{"compound": "Sc₂Cu₂Sr₃O₅S₂", "space_group": "I4/mmm", "method": "HSE06 hybrid DFT", "calculated Eg^dir [eV]": 3.10, "experimental value": "band gap = 3.1 eV"}
{"compound": "BaC₆", "space_group": "P6/mmm", "method": "DFT (PBEsol)", "fully quasi-harmonic average linear thermal expansivity at 300 K using the PBEsol functional [ppm/K]": 4.5, "fraction of the positive thermal expansion canceled by negative-Grüneisen modes at 300 K (PBEsol) [%]": 12}
{"compound": "MgKP", "space_group": "P4/nmm", "method": "r²SCAN+rVV10", "average volume per atom [Å^3/atom]": 24.5}
{"compound": "CdPtSb", "space_group": "F4̄3m", "method": "r2SCAN meta-GGA", "average volume per atom [Å^3/atom]": 22.0}
{"compound": "Y3Co2Ge3", "space_group": "Cmcm", "method": "r2SCAN meta-GGA", "formation energy [eV/atom]": -0.73}
{"compound": "Zn₂CaNaGe₂", "space_group": "P3̄m1", "method": "r2SCAN meta-GGA", "formation energy [eV/atom]": -0.35}
{"compound": "ordered Hf₂Ga₀.₅Al₀.₅C", "space_group": "P6̄m2", "method": "r2SCAN meta-GGA", "net spin moment [μB per atom]": 0.00}
{"compound": "RhInCl₆", "space_group": "P312", "method": "rev-vdW-DF2", "formation energy [eV/atom]": -1.03}